Calculated properties

formula  space group  case  measured  functional  remark  V/N [Å³ per atom]
YRu2P2  #139  -  -  r2SCAN+rVV10  -  15.4
Zn2C  #194  -  -  DFT (PBEsol)  -  13.7
CdNi  R-3m  -  CdNi (Fd-3m): volume 15.41 Å³/atom (293 K, diffraction)  DFT (PBEsol)  -  14.9
Sr2Li2CoO2S2  #139  uniaxial [001] strain of +1.5%  -  DFT (PBEsol)  -  15.5
PtCdAgZn  #99  -  -  DFT (PBEsol)  -  16.3
YCo2P2  #139  (100)-plane biaxial strain: -2.4%  -  SevenNet-l3i5 (machine-learned potential)  -  13.5
TiAg  #51  (010)-plane biaxial strain: +2.4%  unstrained TiAg (P4/mmm): volume 17.17 Å³/atom (diffraction)  EAM (force field)  -  18.2
Ta3Sn  #63  -  Ta3Sn (Pm-3n): volume 18.36 Å³/atom (diffraction)  r2SCAN meta-GGA  -  18.7
Ba2F5  #72  -  -  SOGGA  -  16.2
zinc oxide (ZnO)  #186  (11-20)-plane biaxial strain: -0.5%  -  HSE06 hybrid DFT  -  11.9
SrCdZn2In  Imm2  -  -  DFT (PBEsol)  -  22.9
Na3BiS4  #217  -  -  r2SCAN meta-GGA  -  23.4
MoFe2ScN  #123  -  -  mBEEF  not the ground state  12.7
Al2Ga2SnSb2Te  #5  -  -  PBEsol0+SOC  -  28.8
ordered InAs0.25P0.25Sb0.5  #82  uniaxial [001] strain of +1%  -  r2SCAN meta-GGA  -  31.0
TaNbAs4  Cm  +3% uniaxial strain along [001]  -  HISS+SOC  -  18.0
RbLi2Bi  #59  -  -  SCAN  -  31.2
Au2In2SnSb  #160  -  -  r2SCAN meta-GGA  -  24.8
Cu3AsS4  P-43m  at 0.5 GPa  Cu3AsS4 (Pmn21) at ambient pressure: volume 18.27 Å³/atom (diffraction)  HSE06 hybrid DFT  -  18.3
NiPtSn2  #164  -  -  r2SCAN-L  -  19.0
InB3Sb2As2  #38  -  -  r2SCAN meta-GGA  -  19.5
Ga3BP4  #38  -  -  PET-MAD-S 1.6 (machine-learned potential)  -  17.9
Hf3N4  C2/m  -  Hf3N4 (I-43d): volume 10.75 Å³/atom (diffraction)  r2SCAN meta-GGA  -  13.0
Ge5SSeTe3  Cm  -1% biaxial strain in the (001) plane  -  DFT (PBEsol)  -  23.7
Zn3BiI3  #6  -  -  BEEF-vdW  -  38.7
CuPd3Ni4  #166  -  -  MACE-MPA-0 (machine-learned potential)  -  12.9
Hf2InN  #166  -  -  r2SCAN+SOC  -  16.7
ordered HgS0.8Te0.2  #82  -  -  DFT (PBEsol)  -  27.0
ordered K0.5Na0.5H2N  #6  -  -  r2SCAN+D4  -  11.9
silver aluminum selenide (AgAlSe2)  #156  uniaxial [1-100] strain of +0.5%  unstrained AgAlSe2 (I-42d): volume 23.83 Å³/atom (diffraction)  DFT (PBEsol)  -  20.9
Al6ZrSn  #38  -  -  GAM  -  17.3
Y2Rh2Sb  #71  -  -  PET-OMat-S (machine-learned potential)  -  21.4